| Crystal | Symmetry | Case | Method | Remark | Result | measured |
|---|---|---|---|---|---|---|
| IrSeTe | R3, No. 146 | - | PBE | - | average DOS within approximately ±0.4 eV of the Fermi level 0.654 states/eV per atom | - |
| Ga5P4As | Imm2, No. 44 | (100) face, 7.9 Å film | PW91 | - | computed energy gap 1.3 eV | bulk Ga5P4As (alloy, F-43m): band gap 2.2 eV (300 K) |
| In2GaSb3 | Imm2, No. 44 | - | PBEsol | - | lowest optical-branch frequency at the BZ center (negative for an imaginary mode) 40.00 cm-1 | - |
| SnPS3 | - | 2D sheet | PBE | - | unit cell dimension a 6.658 angstrom; thickness between the outermost atoms 3.385 angstrom | - |
| TiMoN2 | P6_3/mmc, No. 194 | (11-20) face, 7.2 Å film | PBE | - | computed energy gap 0.0 eV | - |
| GeSi2N4 | P2_1/m, No. 11 | - | PBEsol | doubtful | enthalpy of formation -0.8 eV atom⁻¹ | - |
| α-SnO | P4/nmm | sheet, 1 layer | PBE+D3(BJ) | - | average nearest-neighbor distance ⟨d_NN⟩ 2.246 angstrom; thickness between the outermost atoms 2.364 angstrom; unit cell dimension a 3.820 angstrom | - |
| LiCuTi4S8 | F-43m | - | PBE | - | volume per atom 18 Å³ per atom | - |